Simulation summary

PBEsol run on Ca3Y [Cmmm], at 8 GPa finished: cell volume per atom = 29 A^3/atom
CAM-B3LYP run on Al5BNP3As2 [Pm, monoclinic] (remark: doubtful) finished: calculated minimum direct energy gap = 3.558 eV
SevenNet-l3i5 (machine-learned potential) run on MoCo2Al [Fm-3m, cubic] finished: cell volume per atom = 13 A^3/atom
r2SCAN run on Ti4Ru2Fe4Ir2Zn3Ga [Fmm2, orthorhombic], external pressure of 2 GPa (remark: doubtful) finished: total magnetic moment per atom = 0.4 μB/atom
r²SCAN+rVV10 run on PdAu3Sn6 [P3m1], -2.4% biaxial strain in the (0001) plane, other dimensions held (remark: doubtful: the average over energy may be far from the value at the Fermi level itself, and can even change the other way) finished: density of states N(E) averaged over approximately EF ± 0.2 eV = 0.380 states/eV per atom
PBEsol+DMFT run on Nb2C [P-3m1, trigonal], under biaxial strain of +0.75% in the (10-10) plane finished: calculated band gap Eg = 0.0 eV [observed: unstrained NbC0.5 (alloy, orthorhombic): band gap 0 eV (a metal, no gap)]
MACE-MPA-0 (machine-learned potential) run on Pb2FeBiO6 [Fm-3m, cubic] finished: cell volume per atom = 14 A^3/atom
PBEsol run on NbGe [Immm, orthorhombic], -1.5% uniaxial strain parallel to [100] finished: cell volume per atom = 17 A^3/atom
r²SCAN+D3(BJ) run on TeAsI [C2/m, monoclinic] finished: calculated minimum direct energy gap = 1.056 eV
PET-OMat-S+D3(BJ) (machine-learned potential) run on C4H4Cl2HgN2O [P21/c], at 4.5 GPa finished: cell volume per atom = 11 A^3/atom [observed: C4H4Cl2HgN2O (P21/c) at ambient pressure: volume 13.60 Å³/atom (295 K, diffraction)]
HSE12 run on PbCd4Se5 [Imm2, orthorhombic], -4.5% [001] uniaxial strain, lateral dimensions fixed finished: calculated minimum direct energy gap = 2.539 eV
r2SCAN run on LiAg2TaSe4 [I-4], -4.5% uniaxial strain along [100] finished: E(ε) − E(0) = 4.007 meV atom⁻¹, uniaxial stress (tension positive) = -1.058 GPa
r2SCAN run on TiO2-II [Pbcn] finished: cell length a = 4.549 Å, unit-cell edge length b = 5.515 Å, unit-cell parameter c = 4.909 Å, crystal density = 4.307 g/cm^3, mean nearest-neighbor separation = 1.881 Å [observed: a = 4.531, b = 5.501, c = 4.906 Å (powder, on the paper's own axes), density 4350 kg/m³ (α-PbO2 type, orthorhombic, theoretical (X-ray) density)]
PBEsol run on Nb3Sb2 [R-3m, rhombohedral], external pressure of 2 GPa finished: density of states N(E) averaged over approximately EF ± 0.2 eV = 0.704 states/eV per atom
HSE06 run on TiPt2Al5 [P2/m, monoclinic] finished: bulk modulus K = 147 GPa
SevenNet-l3i5 (machine-learned potential) run on Sn2Pb2GeSTe4 [Imm2], +1% biaxial strain in the (001) plane finished: E(ε) − E(0) = 1.862 meV atom⁻¹, average in-plane stress (tensile positive) = 0.901 GPa
PET-OMat-S (machine-learned potential) run on PtAgCu2Al6 [P3m1, trigonal] finished: C44 = 39.36 GPa, Hill-averaged Poisson ratio = 0.315, longitudinal sound velocity vl (polycrystalline) = 5.245 km s⁻¹, speed of sound (shear waves, polycrystal) = 2.724 km s⁻¹, elastic Debye temperature θD = 359.6 K
mBJ run on Ag2AsOF5 [Imm2, orthorhombic] finished: effective mass of electrons = 0.98 m_0
PET-OMAD-S (machine-learned potential) run on Ba2PbBr3I3 [P3] finished: Voigt–Reuss–Hill shear modulus = 12.79 GPa, polycrystalline Young's modulus (Hill) = 33.55 GPa, frequency of the highest optical mode at Γ in the computed cell = 125.0 1/cm, relative energy vs. P-62m ordering = -3.972 meV atom⁻¹, Hill-averaged Poisson ratio = 0.311, longitudinal sound velocity vl (polycrystalline) = 2.797 km s⁻¹
LDA run on Ge3S2Te4 [P3m1], -1% biaxial strain in the (0001) plane finished: density of states N(E) averaged over approximately EF ± 0.2 eV = 0.699 states/eV per atom
r2SCAN run on MoPtPdSi3 [P4mm], at 20 GPa finished: cell volume per atom = 13 A^3/atom
r²SCAN50 run on In2Al6As7P [P3m1, trigonal] finished: calculated band gap Eg = 4.0 eV
HSE06 run on Sr2FePbO6 [I4/m] (remark: not the ground state) finished: density of states N(E) averaged over approximately EF ± 0.2 eV = 0.054 states/eV per atom, spin polarization P close to the Fermi level = 90.90 %, maximum site-projected spin moment = 3.473 μ_B
RPA@PBEsol run on CoIr2Al4 [C2/m] (remark: doubtful: it includes the strain energy of another functional's geometry) finished: heat of formation = -0.4 eV/atom